DFT results

| Formula | Symmetry | Case | Theory | Remark | Result | experiment |
|---|---|---|---|---|---|---|
| PbGe4 (lead germanide) | I-4m2 | +1.2% biaxial strain in the (001) plane | PBEsol | doubtful | mean density of states in a window of roughly ±0.2 eV centred on E_F 0.126 states/eV per atom | - |
| Pt2SSe3 | Cm | -1.6% biaxial strain in the (100) plane | PBE+D3(BJ) | - | cell parameter a 11.67 Å; unit-cell parameter b 3.664 Å; cell length c 6.345 Å; crystal density 9.609 g/cm^3; mean nearest-neighbour distance 2.456 Å; minimum first-shell distance around S 2.403 Å | - |
| La2TaAsO8 | Cm | -3% biaxial strain in the (001) plane | PBE | - | total energy per atom referenced to zero strain 7.125 meV atom⁻¹; average in-plane stress (σ_xx + σ_yy)/2 (tensile > 0) -3.015 GPa | - |
| In3GaN4 (indium gallium nitride) | P-43m | - | MACE-MPA-0+D3(BJ) (machine-learned potential) | - | volume per atom 14.6 Å3/atom | - |
| Li2NiAs2O7 | Imma | - | PBE+U | - | volume per atom 14.3 Å3/atom | - |
| WMoS2Se2 | P3m1 | +2.4% biaxial strain in the (0001) plane, other dimensions held | GFN1-xTB (tight binding) | without LO-TO splitting | highest Γ-point phonon frequency 406 cm^-1 | - |
| ReO3-type WO3 | - | +2.4% biaxial strain in the (001) plane | PBEsol | - | volume per atom 14.4 Å3/atom | unstrained WO3 (P21/c): volume = 13.22 Å³/atom (diffraction) |
| Ge7Sn | P3m1 | +3% biaxial strain in the (0001) plane | PBE | - | min. optical phonon freq. at Γ (imag. as negative) 39.78 cm^-1 | - |
| In3GaAsBi3 | Pmm2 | - | AM05 | - | volume per atom 34.6 Å3/atom | - |
| TaZrN2 (tantalum zirconium nitride) | P3m1 | at 4.5 GPa | optB88-vdW | - | volume per atom 13.9 Å3/atom | - |
| GeCr2SiTe6 | R3 | - | rVV10 | - | cell parameter a 6.939 Å; cell length c 20.66 Å; crystal density 5.611 g/cm^3; mean nearest-neighbour distance 2.597 Å; minimum first-shell distance around Ge 2.369 Å; longest Ge–neighbour distance in the first coordination sphere 2.654 Å | - |
| CsLaAl2As2 (cesium lanthanum aluminum arsenide) | Pm | - | PBE+D4 | - | volume per atom 34.0 Å3/atom | - |
| Y3Sc2AlN6 | P3m1 | - | PBEsol | - | crystal density 5.281 g/cm^3; mean nearest-neighbour distance 2.289 Å; cell parameter a 3.268 Å; cell length c 15.90 Å; mean bond length between the Al site and its 6 nearest neighbours 2.189 Å | - |
| MgLaScO4 | I4mm | - | mBJ | doubtful | directional harmonic mean hole mass ⟨1/m_h*⟩⁻¹ 2.622 m₀ | - |
| CoPSe3 | R-3 | - | r²SCAN+rVV10 | - | crystal density 5.403 g/cm^3; mean nearest-neighbour distance 2.326 Å; cell parameter a 6.164 Å; cell length c 18.32 Å; mean bond length between the Co site and its 6 nearest neighbours 2.397 Å | - |
| TiNiSi2 (titanium nickel silicide) | P4/mmm | +3% biaxial strain in the (001) plane, other dimensions held | PET-OMat-S (machine-learned potential) | without LO-TO splitting | highest Γ-point phonon frequency 364 cm^-1 | - |
| Ba3BPO3 | P63/mmc | - | PBE | - | calculated band gap E_g 1.60 eV | - |
| SnGeO2 | Cmc21 | - | rev-vdW-DF2 | - | volume per atom 16.5 Å3/atom | - |
| InAlO3 (indium aluminum oxide) | R3c | +2% biaxial strain in the (0001) plane | LDA | - | volume per atom 10.2 Å3/atom | - |
| alpha-quartz SiO2 | - | - | rigid-ion Morse (force field) | - | elastic stiffness constant C44 49.42 GPa; Poisson's ratio from the Hill-averaged bulk and shear moduli 0.105; polycrystalline longitudinal sound velocity 5.932 km/s; shear sound speed (polycrystalline) 3.940 km/s; θ_D from elastic constants 550.2 K | C44 = 58.2 GPa (quartz, trigonal, single crystal, 298 K), Poisson's ratio = 0.084 (alpha quartz), longitudinal speed of sound = 5740 m/s (quartz, piezoelectric transducer plate), transverse speed of sound = 4.09 km/s (295 K, Voigt-Reuss-Hill average of measured elastic constants), Debye temperature = 560 K (quartz, single crystal, low-temperature limit) |
| Ba2YCu3O8 | P4/mmm | -3% biaxial strain in the (001) plane, other dimensions held | PBE | - | calculated band gap E_g 0.00 eV | - |
| Mg5Se2Te3 | I-4m2 | - | PBEsol | without LO-TO splitting | highest Γ-point phonon frequency 298 cm^-1 | - |
| Co2PtNi2 | R3m | +2.4% biaxial strain in the (11-20) plane | PBEsol | - | volume per atom 12.0 Å3/atom | - |
| Au3Pd5Sn8 | Pm | on the lattice of Au3Cu5Sn8 | PBE | - | mean density of states in a window of roughly ±0.4 eV centred on E_F 0.409 states/eV per atom | - |